formula & space group & system & functional & calculated band gap [eV] & measured \\
\hline
lanthanum aluminum oxide & P6̄m2, no. 187 & - & HSEsol & 2.96 & LaAlO3 (perovskite): band gap 5.6 eV (d-state bandgap) \\
rock-salt lithium iodide & - & biaxially strained by -0.75% in the (001) plane & mBJ & 5.34 & unstrained LiI (NaCl structure, Fm-3m): band gap 6.1 eV \\
CuAu-ordered InGaP2 & P-4m2 & -2% biaxial strain in the (001) plane & GW (G0W0 from PBE) & 1.71 & unstrained InGaP2 (alloy, F-43m): band gap 1.9 eV (295 K) \\
tetragonal platinum monosulfide & - & under 3 GPa & HSEsol & 1.57 & PtS (tetragonal, B17, P42/mmc) at ambient pressure: optical gap 0.8 eV (polycrystal) \\